GGA-PBEsol gives the (110) surface of Pb3S2Se [I4/mmm] (12.2 Å film) a calculated minimum direct energy gap of 1.108 eV.

As measured, WSSe (alloy, P63/mmc) has an optical gap of 1.77 eV (1 layer, micro-photoluminescence peak). DFT-LDA predicts that a 2D slab of WSSe [R3m] (3-layer-thick film) has a calculated minimum direct energy gap of 0.768 eV.